Compound; Space group; System; Theory; Remark; Result; observed
gallium aluminum indium nitride (Ga₄AlInN₆); Cmmm, orthorhombic; +1.6% axial strain in the [001] direction; HISS; -; atomic volume 10 A^3/atom; -
NaLa2TlSe3S; C2/m; C2/m order with 50% unlike pairs; PET-MAD-S 1.6 (machine-learned potential); -; heat of formation -1.9 eV per atom; -
zinc iron oxide (ZnFe₂O₄); I4₁/amd, tetragonal; -; MACE-MPA-0 (machine-learned potential); "doubtful; without LO-TO splitting"; highest Γ-point phonon frequency 577 1/cm; ZnFe2O4 (spinel, Fd-3m): highest zone-centre phonon = 647 cm⁻¹ (300 K, Raman spectroscopy)
NbSn2S6; P-31m; -; rev-vdW-DF2; -; atomic volume 22 A^3/atom; -